Calculated properties

With PET-OMat-S (machine-learned potential), we obtain for Cu$_2$Bi$_2$Al$_2$S$_3$Cl$_8$ in P6$_3$/m (remark: doubtful: it includes the strain energy of another functional's geometry) a formation energy of -1.1 eV per atom.
With PBE, we obtain for the RhCo(11-20) surface in P-6m2 (slab thickness = 8.0 Å) a work function of 4.4 eV.
Calculations on HfPtSe$_3$Te in Pm with PBE+D3(BJ) yield a volume of 23 Å³ per atom.
Calculations on the Cd$_2$SSe(11-20) surface in P3m1 (slab thickness = 8.6 Å) with PBE+D3(BJ) (remark: doubtful: it includes the strain energy of another functional's geometry) yield a surface energy of 0.4 J/m².
With r2SCAN+D3(BJ), we obtain for a neutral Sc vacancy defect in ScAlN$_2$ in Pmmm (+1.6% biaxial strain in the (100) plane (cubic {110}), 64-atom supercell) a largest spin moment on one atom of 0.208 μB.
With PBEsol, we obtain for the Ga$_3$AlAs$_3$Sb(010) surface in Cm (slab thickness = 10.2 Å) an electron affinity of 4.3 eV.
Calculations on the (100) surface of PbFBr in P4/nmm (4.1 Å film) with HSE06@PBE yield a calculated band gap of 4.4 eV.
Calculations on Al$_3$In$_3$SbAs$_4$P in Cm with SevenNet-0 (machine-learned potential) yield a volume of 27 Å³ per atom.
Calculations on the Ti$_2$Mo$_5$(100) surface in C2/m (slab thickness = 9.8 Å) with LDA yield a work function of 4.0 eV.
With LDA, we obtain for the Fe$_2$Ni(10-10) surface in P-3m1 (slab thickness = 10.1 Å) (remark: doubtful) a magnetic moment of 1.8 μB per atom.
Calculations on a 2D sheet of InSbTe$_3$ in R3m (2 layers thick) with PBE+D3(BJ) yield a cleavage energy of 0.5 J/m².
Calculations on a neutral Nb vacancy defect in HfNb$_2$CN$_2$ in P-3m1 (24-atom simulation cell) with PBEsol yield a density of states within about 0.4 eV of the Fermi level of 0.298 states/eV per atom.
With PBE, we obtain for Hf$_2$SnSiO$_8$ in I-4m2 a lattice constant a of 6.771 Å and a lattice constant c of 6.422 Å.
Calculations on In$_3$Al$_3$P$_2$Sb$_4$ in P3m1 with PBE (remark: doubtful) yield a shear modulus (Hill average) of 19.22 GPa, a Young's modulus (Hill average) of 50.89 GPa, an elastic constant C11 of 71.74 GPa, an elastic constant C12 of 44.05 GPa, an elastic constant C13 of 25.92 GPa and an elastic constant C33 of 97.78 GPa.
Calculations on the AuIn$_2$Sn$_2$(010) surface in Fmm2 (slab thickness = 7.3 Å) with PBEsol yield a work function of 4.2 eV.
With PBEsol, we obtain for the (010) surface of Pb5SSe2Te2 in R3m (6.6 Å film) an electron affinity of 4.1 eV.
With HSE03, we obtain for the (010) surface of ZnSnPAs in Cc (8.2 Å film) a calculated band gap of 1.1 eV.
Calculations on a 2D sheet of Sn$_4$TeS$_3$Se$_4$ in P3m1 (1 ML) with revPBE+D3(BJ) yield a hole mass (harmonic mean over directions) of 0.432 m_e.
With PBE+rVV10L, we obtain for a W atom occupying a Nb lattice site in SbNbS$_4$ in P-6m2 (25% W doping) (remark: doubtful) a density of states within about 0.4 eV of the Fermi level of 0.492 states/eV per atom.
Calculations on chalcopyrite cadmium germanium phosphide in I-42d with SevenNet-0 (machine-learned potential) yield a volume of 23 Å³ per atom. In the lab, it shows a volume of 22.15 Å³/atom (diffraction).
With PBEsol, we obtain for the Hg$_3$In(100) surface in Pmmn (slab thickness = 8.5 Å) a work function of 4.3 eV.
With MACE-MPA-0 (machine-learned potential), we obtain for Sc$_2$TiSiO$_7$ in Cm a lowest optical phonon at the zone centre (negative if imaginary) of 137.1 cm⁻¹.
Calculations on RuCuAl$_2$ in Cmme with PET-OMAD-S (machine-learned potential) yield a formation energy of -0.5 eV per atom.
Calculations on an In atom occupying a Zn lattice site in Li$_2$ZnGe in F-43m (on 1 of 8 sublattice sites) with PBEsol yield a substitution energy of 1.1 eV.
With r2SCAN, we obtain for PtSeTe in P3m1 a density of states within about 0.2 eV of the Fermi level of 0.276 states/eV per atom.
With PET-OMAD-S (machine-learned potential), we obtain for a Si atom occupying an Al lattice site (next to 11 Al, 2 Cu and 2 Ir) in IrPtCu$_2$Al$_8$ in C222 (on 1 of 24 sublattice sites) a substitution energy of 0.2 eV.
With r2SCAN, we obtain for HfZr$_2$CN$_2$ in P-3m1 a density of states within about 0.2 eV of the Fermi level of 0.266 states/eV per atom.
With r2SCAN, we obtain for In$_3$Al$_2$GaAs$_3$Sb$_3$ in Cm a density of states within about 0.4 eV of the Fermi level of 0.051 states/eV per atom.
With MACE-MPA-0 (machine-learned potential), we obtain for a C atom occupying a N lattice site (next to 6 Ti) in Ti$_2$NbN$_3$ in P-3m1 (on 1 of 12 sublattice sites) a substitution energy of 1.5 eV.
With r2SCAN, we obtain for the HgZnSe$_2$(11-20) surface in R3m (slab thickness = 6.2 Å) an ionization energy of 5.8 eV.
Calculations on the (010) surface of InGa4As3Sb2 in Cm (4.2 Å film) with PBEsol yield an ionization energy of 5.0 eV.
Calculations on the CaBe$_2$As$_2$(11-20) surface in P-3m1 (slab thickness = 11.4 Å) with HSE06 yield a calculated band gap of 1.7 eV.